Computed values

| compound | symmetry | case | experimental value | theory | atomic volume [Å³/atom] |
|---|---|---|---|---|---|
| rock-salt GeS | Fm-3m | - | GeS (Pnma): volume 20.48 Å³/atom (diffraction) | r²SCAN+rVV10 | 19.4 |
| monoclinic HfPt2S6 | C2/m | - | - | rVV10 | 21.1 |
| cubic W3Ru | Pm-3m | - | - | AM05 | 15.0 |
| γ-TaNO | - | (001) in-plane biaxial strain of -0.8% | unstrained TaNO (C2/m): volume 13.51 Å³/atom (diffraction) | CHGNet 0.3.0+D3(BJ) (machine-learned potential) | 13.4 |
| CsCdAs | P4/nmm | - | - | LAK | 33.5 |
| RbLiZnO2 | I-4m2 | - | - | PET-OMAD-S+D3(BJ) (machine-learned potential) | 13.2 |
| tetragonal TiRhAl2 | P4mm | - | - | AM05 | 14.6 |
| orthorhombic Ca2Cu2In | Immm | - | - | PET-OMat-S (machine-learned potential) | 22.7 |
| rhombohedral Sr2SCl2 | R-3m | - | - | vdW-DF-cx | 29.7 |
| orthorhombic AgHS | Aem2 | (100) in-plane biaxial strain of -0.75% | - | PET-OMat-S+D3(BJ) (machine-learned potential) | 17.9 |
| orthorhombic Rh3AsP | I2_12_12_1 | (100) in-plane biaxial strain of +1.6% | - | HISS | 14.4 |
| triclinic K2I3Cl | P-1 | - | - | DFT (PBEsol) | 43.6 |